Ba4Pt2ZnCuSb4 (Imm2, No. 44), -3% [001] uniaxial strain, lateral dimensions fixed by DFT-HSE06 -> computed electronic band gap 0.0 eV
ordered Mg0.25Cd0.75S (P-43m, No. 215), biaxial ε∥ = -2.4%, (001) plane by DFT-r2SCAN (remark: without LO-TO splitting) -> highest-frequency Γ mode without LO–TO splitting 346 1/cm
copper aluminum diselenide (CuAlSe2) (P4_2/m, No. 84) by rev-vdW-DF2 (remark: doubtful: it includes the strain energy of another functional's geometry) -> total-energy difference E − E_I-42d 121.9 meV/atom
h-BN (P63/mmc) by DFT (LDA) -> frequency of the lowest Γ-point optical mode (negative values denote imaginary frequencies) 52.83 1/cm
YSAt (P2_1/m, No. 11) by DFT-PBEsol -> E_form -1.7 eV/atom
SrMoF6 (P312, No. 149), biaxial ε∥ = +1.6%, (11-20) plane by BLYP -> largest atomic spin magnetic moment 1.048 μ_B
Mg2STe (P3m1), +0.75% biaxial strain in the (0001) plane by DFT-PBEsol (remark: without LO-TO splitting) -> highest-frequency Γ mode without LO–TO splitting 341 1/cm
zinc selenide (ZnSe), +0.5% strain applied along the [110] axis by DFT-r2SCAN -> isotropic average of the lattice thermal conductivity tensor at 300 K 18.35 W/m·K, mean phonon thermal conductivity κph at 300 K, excluding phonon-isotope scattering 19.49 W/m·K; vs measured: unstrained ZnSe (F-43m): thermal conductivity = 17.68 W/(m K) (295 K, photopyroelectric diffusivity and effusivity)
TiMo2Cu (F-43m) by DFT-r2SCAN -> density 8.498 g/cm³, average distance from each atom to its closest neighbor 2.680 Å, a-axis lattice constant 6.189 Å, mean Cu-site bond distance (CN = 8) 2.680 Å
SnGeSi4 (Imm2, No. 44) by DFT-PBEsol -> polycrystalline transverse sound velocity 3.663 km/s, ΘD (elastic) 427.6 K
Ti3Ru4Cu (R-3m, No. 166) by DFT-PBEsol -> density of states within about 0.2 eV of the Fermi energy 0.694 states/eV per atom, Voigt–Reuss–Hill shear modulus 95.43 GPa, Hill-averaged Young's modulus 251.8 GPa, single-crystal elastic constant C11 366.1 GPa, single-crystal elastic constant C12 180.3 GPa, single-crystal elastic constant C13 153.7 GPa
Nb3Mn2Pd (P4/mmm, No. 123) by BLYP -> density of states within about 0.2 eV of the Fermi energy 0.639 states/eV per atom
CrCoNi2 (P4/mmm), on the lattice of CrCoPt2 by PBEsol+DMFT -> largest paramagnetic-state d-shell local moment at long times 4.266 μ_B, max. d-shell μ_inst 4.367 μ_B
ZrAuCl6 (P-1, No. 2), biaxial ε∥ = -1%, (010) plane by r2SCAN+D3(BJ)-ATM -> volume per atom 25 Å^3/atom
copper gallium telluride (CuGaTe2) (R-3m, No. 166) by DFT-PBEsol -> volume per atom 22 Å^3/atom
YPd (Cmcm, No. 63) by BEEF-vdW -> E_form -0.9 eV/atom; vs measured: YPd (phase not stated): formation enthalpy = -190 kJ/mol, or -0.984 eV/atom (298 K, high temperature calorimetry)
delafossite PdCoO2 (R-3m, No. 166), biaxial ε∥ = -0.8%, (10-10) plane by DFT-HSE06 -> volume per atom 10 Å^3/atom
Ba2AgO2Cl (R-3m, No. 166) by HSEsol -> computed Eg^dir 3.982 eV
ordered Cd0.5Hg0.5S0.5Se0.5 (Pmm2, No. 25) by DFT-PBEsol (remark: without LO-TO splitting) -> highest-frequency Γ mode without LO–TO splitting 251 1/cm
La2AlSi2 (Immm, No. 71) by DFT-HSE06 -> ΘD (elastic) 371.7 K
CsHF (C2/m, No. 12) by DFT-PBEsol (remark: without LO-TO splitting) -> highest-frequency Γ mode without LO–TO splitting 3972 1/cm
SrZnGaGe2 (I-4m2, No. 119), lattice parameters set to SrMgGaGe2 values by DFT-HSE06 -> density of states within about 0.2 eV of the Fermi energy 0.303 states/eV per atom
Fe7Al2 (P-3m1, No. 164), biaxial ε∥ = +1.2%, (0001) plane by DFT-PBEsol -> computed electronic band gap 0.0 eV
CaFeOS (Cmc2_1, No. 36) by DFT-HSE06 -> computed electronic band gap 2.7 eV; vs measured: CaFeOS (polar hexagonal layered, CaZnOS type, P63mc): band gap = 1.43 eV (powder, diffuse reflectance UV-visible spectroscopy)